Computed values

PBEsol+DMFT predicts that Na3Li3Zn2NiO6 (P31m, #157) has a largest lasting magnetic moment of any d shell in the paramagnetic regime of 1.900 Bohr magnetons and a largest unscreened (instantaneous) d-shell local moment of 1.929 Bohr magnetons.

MS1 gives CuSnZn2O4 (Pmm2) a net spin moment of 0.12 μ_B/atom.

r2SCAN-L gives Sc2In3Al2N7 (I4mm, #107) (lattice fixed to that of Sc2In3Ga2N7) a calculated energy gap of 0.30 eV.

DFT (r2SCAN) gives Fe5Hg (Cmmm, #65) an incompressibility of 148 GPa.

DFT (r2SCAN) gives cubic BaFeO3 (Pm-3m) (-1.2% uniaxial strain along [001]) a net spin moment of 0.80 μ_B/atom. Experimentally, unstrained BaFeO3 (cubic perovskite, Pm-3m) has a saturation moment per atom of 0.7 μB (powder, in a saturating field, magnetisation).

DFT (PBEsol) predicts that NbFe2Ni8 (C2/m, #12) has a formation energy per atom of -0.12 eV/atom.

hybrid DFT (HSE06) predicts that MgV2S4 (Pnnm, #58) has a calculated minimum vertical band gap of 1.123 eV.

rSCAN gives BaLa2FeO6 (R-3, #148) (remark: doubtful: it includes the strain energy of another functional's geometry) a formation energy per atom of -2.79 eV/atom.

DFT (PBEsol) predicts that RuFe3Cd4 (P4/mmm, #123) has a D_calc of 9.656 g cm⁻³, an average nearest-neighbor distance ⟨d_NN⟩ of 2.722 Å, an a of 3.281 Å, a lattice parameter c of 11.48 Å and a ⟨d_NN⟩ (Cd site, 14-fold coordination) of 2.906 Å.

DFT (PBEsol) predicts that Ti3WRu3Co (P4mm, #99) has an incompressibility of 234 GPa.

DFT (r2SCAN) gives CaSn2Te3 (Immm, #71) a volume of 32.7 Å^3/atom.

DFT (PBEsol) gives Ti2AuAl (I4/mmm, #139) (remark: without LO-TO splitting) a top zone-centre optical mode of 339 cm-1.

SCAN gives SnTiO4 (Cc) (remark: doubtful) a hole effective mass m_h* harmonically averaged over directions of 4.404 m₀.

DFT (r2SCAN) predicts that CdSnP2 (Pmn21) has a volume of 25.8 Å^3/atom.

GW (G0W0@PBEsol) predicts that HfZrS4 (P-3m1, #164) has a calculated energy gap of 1.66 eV.

DFT (r2SCAN) gives HfTa2SnSe8 (P2/m) a DOS near E_F (about ±0.4 eV) of 0.213 states/eV per atom.